Calculated properties

1. AlB3P4 in P-43m, +3% [111] uniaxial strain: MACE-MPA-0 (machine-learned potential) energy relative to the unstrained structure 6.670 meV per atom, uniaxial stress (tension positive) 5.290 GPa
2. tungsten disulphide (WS2) in P63/mmc, biaxial ε∥ = -2.4%, (0001) plane: PBE+D3(BJ) energy relative to the unstrained structure 20.34 meV per atom, average in-plane stress (σxx + σyy)/2 (tensile > 0) -7.985 GPa
3. Gd2SbO2 in I4/mmm: MACE-MPA-0 (machine-learned potential) average volume per atom 20.4 Å3/atom
4. In5Ga3Te3Se5 in Cm: PBE+D3(BJ) computed band gap Eg 0.16 eV
5. Ba2BiTaO6 in P4/mmm, at 12 GPa: CHGNet 0.3.0 (machine-learned potential) average volume per atom 15.0 Å3/atom
6. Ru2CoCu in Pmm2: PET-OMat-S (machine-learned potential) Hill-averaged shear modulus GH 95.07 GPa, Hill Young's modulus EH 246.6 GPa, ν (Hill average) 0.297, longitudinal acoustic velocity (polycrystalline average) 5.570 km s⁻¹, polycrystalline shear wave velocity 2.993 km s⁻¹, θD from elastic constants 426.5 K
7. Cu4Al3 in C2/m: WC mean density of states in a window of roughly ±0.2 eV centred on EF 0.254 states/eV per atom
8. B3Al2Sb5 in C2: HSE06@PBE computed Eg^dir 1.837 eV
9. YAl2N3 in Cmc21, -2% [010] uniaxial strain: DFT (PBEsol) longest Y–X distance (X = first-shell neighbor) 2.400 Å, ⟨ε⊥⟩ 0.700 %
10. TiSi2O6 in C2, -3.6% [010] uniaxial strain: PBE0 computed Eg^dir 6.726 eV
11. BiSbSe3 in R3m, R3m order with 50% unlike pairs: PBE+D3(BJ) formation energy from the elements -0.34 eV/atom
12. Sc2GaN3 in P3m1: DFT (PBEsol) average volume per atom 13.2 Å3/atom
13. CoNi3Si8 in P4/mmm: DFT-LDA formation energy from the elements -0.52 eV/atom
14. rock-salt titanium mononitride in Fm-3m: r2SCAN meta-GGA mean density of states in a window of roughly ±0.2 eV centred on EF 0.409 states/eV per atom, mean carrier speed at the Fermi energy 7.304 10⁵ m/s, Hill-averaged shear modulus GH 200.3 GPa, Hill Young's modulus EH 490.5 GPa, elastic stiffness constant C11 614.9 GPa, elastic stiffness constant C12 137.4 GPa [lab value: shear modulus 210 GPa (polycrystal, 298 K), Young's modulus 450 GPa (298 K), C11 625 GPa (cubic), C12 171 GPa (cubic)]
15. WMoS2Se2 in P3m1, -1% biaxial strain in the (0001) plane: HSE06@PBE computed Eg^dir 1.803 eV [lab value: WMoS2Se2 (alloy, P63/mmc): optical gap 1.74 eV (nanostructure, UV-Vis absorbance)]
16. AuAg3In in R3m, +1.5% (0001) biaxial strain, out-of-plane dimension fixed: DFT (PBEsol) (remark: doubtful) mean density of states in a window of roughly ±0.2 eV centred on EF 0.324 states/eV per atom, energy relative to the unstrained structure 5.151 meV per atom
17. TiMoTe4, two-dimensional (2D) nanosheet: r²SCAN+rVV10 mean density of states in a window of roughly ±0.2 eV centred on EF 0.602 states/eV per atom
18. In2Ga3AlAs6 in Cm, +2% uniaxial strain along [100]: DFT (PBEsol) average volume per atom 24.8 Å3/atom
19. HfSi3C2Ge2 in P3m1: DFT (PBEsol) mean density of states in a window of roughly ±0.2 eV centred on EF 0.342 states/eV per atom
20. LiLaTi2O6 in P4/mmm: SCAN computed band gap Eg 2.47 eV
21. Pt11Ni2In9 in C2/m: DFT (PBE) lattice parameter a 11.28 Å, length of lattice vector b 8.846 Å, c-axis length 9.617 Å, β (conventional cell) 125.6 deg
22. tin(IV) sulfide (SnS2), two-dimensional (2D) nanosheet: r2SCAN meta-GGA EA 5.15 eV
23. Ga2PCl in R-3m: PET-OMat-S (machine-learned potential) formation energy from the elements -0.36 eV/atom
24. Mn2Co4GeSb in R-3m: rVV10 net spin moment 1.38 μB/atom